Simulation summary

stishovite (silicon(IV) oxide) / DFT (PBE) / cell volume per atom 8.0 Å3/atom [experiment: volume 7.77 Å³/atom (diffraction)]
ZrCdCSe [#156] / DFT (PBE) (remark: without LO-TO splitting) / highest optical phonon frequency at Γ 732 cm^-1
PdCoRuSi6 [#107], +3.6% biaxial strain parallel to (110) / DFT (PBE) / unit-cell parameter a 3.826 angstrom / lattice constant c 18.62 angstrom / crystal density 5.316 g/cm^3 / mean NN distance 2.405 angstrom / smallest first-neighbour distance of ruthenium 2.462 angstrom / distance from ruthenium to the furthest atom in its first coordination sphere 2.502 angstrom
ordered Cd0.5Zn0.5Te [#160], -2.4% biaxial strain parallel to (0001) / WC / calculated bandgap 0.49 eV
tantalum monoarsenide [#109] / r2SCAN meta-GGA / elastic tensor component C44 97.11 GPa / Poisson's ratio (Hill) 0.270 / longitudinal sound velocity vl (polycrystalline) 5.153 km/s / polycrystalline transverse sound velocity 2.893 km/s / Debye temperature derived from elastic moduli 369.9 K
ZnHgCdS3 [#156] / r2SCAN meta-GGA / cell volume per atom 23.6 Å3/atom
NaCl-type argentous fluoride / AM05 / cell volume per atom 14.9 Å3/atom [experiment: volume 14.89 Å³/atom (diffraction)]
4H-carborundum, -1% [0001] uniaxial strain / DFT (PBEsol) / strain-induced change in total energy 1.805 meV per atom / uniaxial stress σ (positive in tension) -5.449 GPa
AuBiF4 [Cmmm] / HSE06@PBE / calculated bandgap 1.95 eV
SnSi2O6 [#5], applied [001]–[010] shear of +3.6% / DFT (PBE) / calculated bandgap 2.92 eV
Al2GaLuO6 [#146], +2.4% biaxial strain parallel to (10-10) / PBE+D3 / CBM effective mass 0.35 m0
GdScO3 [Pmm2] / MS2 / maximum spin magnetic moment on a single atom 6.816 μ_B
NiCo3Si8 [#166], ε_biax = +3% in the (0001) plane, all other strains zero / MACE-MPA-0 (machine-learned potential) / strain-induced change in total energy 28.82 meV per atom / direction-averaged in-plane stress σip (positive for tension) 10.60 GPa
chalcopyrite CuInSe2 [I-42d], +2.4% uniaxial strain along [110], other dimensions held / PBE+D4 / strain-induced change in total energy 4.183 meV per atom / uniaxial stress σ (positive in tension) 2.222 GPa
MoNbRu2 [I4/mmm], +5.4% shear strain between [001] and [110] / DFT (PBE) / mean NN distance 2.706 angstrom / smallest first-neighbour distance of molybdenum 2.705 angstrom / distance from molybdenum to the furthest atom in its first coordination sphere 2.861 angstrom
ZnSnO2 [#99] / rVV10 / cell volume per atom 17.4 Å3/atom
ordered InSe0.5S0.5 [#164], -4.5% biaxial strain parallel to (0001) / DFT-LDA / calculated bandgap 1.06 eV
Zn2SrGe2 [#139], +2% biaxial strain parallel to (001) / r2SCAN meta-GGA / cell volume per atom 20.8 Å3/atom
α-zirconium, at p = 8 GPa / r2SCAN meta-GGA / cell volume per atom 21.8 Å3/atom [experiment: Zr (P63/mmc) at ambient pressure: volume 23.28 Å³/atom (diffraction)]
PbGeAs2 [R3m] / DFT-LDA / heat of formation 0.17 eV/atom
ZnCdSSe [#156], +1.2% biaxial strain parallel to (0001) / SevenNet-0 (machine-learned potential) / lowest Γ-point phonon frequency excluding acoustic modes (imaginary reported as negative) 47.58 cm^-1
Zr2SrBa3O8 [#38], +3% [001] uniaxial strain / rigid-ion Morse (force field) / strain-induced change in total energy 7.509 meV per atom / uniaxial stress σ (positive in tension) 4.528 GPa
Sn5SiGe6 [#157], ε_biax = +2% in the (0001) plane, all other strains zero / GFN1-xTB (tight binding) / strain-induced change in total energy 10.04 meV per atom / direction-averaged in-plane stress σip (positive for tension) 2.826 GPa
AlAuMg [#216] / r2SCAN meta-GGA / density of states within about 0.2 eV of the Fermi energy 0.385 states/eV per atom / Fermi velocity averaged over the Fermi surface 10.59 10⁵ m/s